DFT results

Task: estimate the GGA-PBE result for MoSnCdO6 (P312, trigonal).
Answer: a 5.340 angstrom, unit cell dimension c 4.852 angstrom, density 5.863 g/cm3, mean distance to the closest neighbouring atom 2.005 angstrom and shortest interatomic contact 1.940 angstrom

Task: estimate the GGA-PBEsol result for a (001) slab of B1 PbTe (slab thickness = 19.3 Å).
Answer: electron affinity 3.72 eV
In experiments on PbTe (cubic, Fm-3m), the electron affinity is 4.6 eV (298 K).

Task: estimate the HSE06@PBE result for a sheet of PbO (Pmn2_1, orthorhombic) (layer count 1).
Answer: E_vac − E_VBM 5.43 eV

Q: What does MACE-MPA-0 (machine-learned potential) give for Ti2SrBaO6 (Fm-3m, cubic)?
A: The atomic volume is 12.7 Å³/atom.

Q: What does GGA-PBEsol give for the (100) surface of Ti3Nb (I4/mmm) (8.0 Å film)?
A: The mean density of states in a window of roughly ±0.2 eV centred on E_F is 1.961 states/eV per atom.

Q: What does PET-OMAD-S (machine-learned potential) give for R8 Ge?
A: The atomic volume is 20.4 Å³/atom.
In the lab, Ge (Fd-3m) shows a volume of 22.64 Å³/atom (298 K, diffraction).

Q: What does GGA-PBEsol give for a (110) slab of CdTe (slab thickness = 4.6 Å)?
A: The surface energy γ is 0.24 J m⁻².

Q: What does PBE+D3 give for In2GaAlO6 (Cm)?
A: The atomic volume is 11.9 Å³/atom.

Task: estimate the GGA-PBE result for a (11-20) slab of ordered Hf0.5Zr0.5 (P-6m2, hexagonal) (slab thickness = 8.0 Å).
Answer: mean distance to the closest neighbouring atom 3.034 angstrom, film thickness measured between the outermost atomic centers 6.169 angstrom and shortest interatomic contact 3.009 angstrom

Task: estimate the GGA-PBE result for TiHf2C3 (P-3m1, trigonal) (remark: without LO-TO splitting).
Answer: ω_max(Γ) 671 cm⁻¹

Task: estimate the GGA-PBEsol result for a neutral missing S atom (site 2 of 3) in a sheet of ordered Sn0.75Si0.25S2 (supercell of 24 atoms) (remark: doubtful).
Answer: electron affinity 5.26 eV

Task: estimate the SevenNet-l3i5 (machine-learned potential) result for ordered GaAs0.75P0.25 (P-43m, cubic).
Answer: highest Gamma-point phonon wavenumber of the calculated cell 318.7 cm⁻¹ and alloy formation enthalpy from the F-43m parent compounds GaAs and GaP -0.985 meV/atom

Q: What does LDA give for a (110) slab of VTiC2 (P4/mmm, tetragonal) (slab thickness = 16.8 Å) (remark: doubtful: it includes the strain energy of another functional's geometry)?
A: The surface energy γ is 1.72 J m⁻².

Task: estimate the GGA-PBEsol result for the (100) surface of BaAg2As2 (I4/mmm) (4.5 Å film).
Answer: mean distance to the closest neighbouring atom 2.739 angstrom, film thickness measured between the outermost atomic centers 2.137 angstrom and shortest interatomic contact 2.569 angstrom

Task: estimate the PET-OMat-S (machine-learned potential) result for Si substituting for Al (site 1 of 2) in CdAl2S4 (I-4) (1 in 10).
Answer: ΔE_sub 1.85 eV

Q: What does LDA give for neutral antisite Ge on the Si sublattice (site 3 of 4) in SnSi2Ge3 (Cm, monoclinic) (supercell size: 36 atoms, reference: pure elements) (remark: doubtful: it includes the strain energy of another functional's geometry)?
A: The E_f is -0.09 eV.

Q: What does GGA-PBE give for a neutral missing Te atom (next to 4 Cd) in Cd4MgSe3Te2 (Cm, monoclinic) (supercell size: 30 atoms, reference: pure elements) (remark: doubtful: it includes the strain energy of another functional's geometry)?
A: The E_f is 2.14 eV.

Task: estimate the PBE+D3(BJ) result for a sheet of Sn5CdO6 (Pmm2, orthorhombic) (layer count 1).
Answer: energy of cleavage 0.55 J m⁻²

Q: What does r²SCAN give for NbPS (Immm, orthorhombic)?
A: The mean density of states in a window of roughly ±0.4 eV centred on E_F is 0.445 states/eV per atom.

Task: estimate the r²SCAN result for a neutral missing Ti atom (next to 6 N) in Ti3CN2 (P-3m1, trigonal) (supercell size: 24 atoms, reference: pure elements).
Answer: E_f 3.99 eV

Q: What does PET-OMat-S (machine-learned potential) give for Ni2In3 (P-3m1)?
A: The atomic volume is 18.2 Å³/atom.
Experiment gives it a volume of 17.65 Å³/atom (diffraction).

Q: What does GGA-PBEsol give for a (11-20) slab of Ca2N (R-3m, rhombohedral) (slab thickness = 5.3 Å)?
A: The mean distance to the closest neighbouring atom is 2.229 angstrom, the film thickness measured between the outermost atomic centers is 3.472 angstrom and the shortest interatomic contact is 2.176 angstrom.

Task: estimate the MACE-MPA-0 (machine-learned potential) result for a (11-20) slab of hexagonal FeSe (P6_3/mmc, hexagonal) (slab thickness = 3.8 Å).
Answer: surface energy γ 0.12 J m⁻²

Task: estimate the PBE+D3(BJ) result for Si substituting for Ge in Li2GeO3 (Cmc21) (1 in 6).
Answer: computed widest DOS gap near the Fermi level E_F 3.984 eV and computed gap between the highest occupied and lowest unoccupied levels 3.984 eV
Measurements on undoped Li2GeO3 (Cmc21) find an optical gap of 6.0 eV.